Calculated properties

Compound	Symmetry	Case	Functional	Remark	Highest optical phonon frequency at Γ [1/cm]	measured
4H-germanium	-	-	SevenNet-0 (machine-learned potential)	without LO-TO splitting	202	Ge (diamond type, Fd-3m): highest zone-centre phonon 301 cm⁻¹ (Raman scattering)
Ba1 O6 Sn1 Sr1 Ti1	Pmmm	-	PBE	without LO-TO splitting	728	-
GaAlP2	R3m	-3% biaxial strain in the (0001) plane	PBE	without LO-TO splitting	461	-
Pb2 S1 Te1	P4/mmm	-	MACE-MPA-0 (machine-learned potential)	without LO-TO splitting	88	-
C1 N1 V1 W1	R3m	-	PET-OMAD-S (machine-learned potential)	without LO-TO splitting	753	-
Al1 Ge1 Li1	F-43m	-	LDA	without LO-TO splitting	340	-
tetragonal SiS2	I-42d	-	PET-OMAD-S (machine-learned potential)	without LO-TO splitting	538	SiS2 (bulk chain structure of edge-sharing tetrahedra, Ibam): highest zone-centre phonon 630 cm⁻¹ (Raman)
Ni2 S1 Se1	P4mm	-	LDA	doubtful: it relaxed to a cell whose proportions differ from the given one's by over 8%; without LO-TO splitting	365	-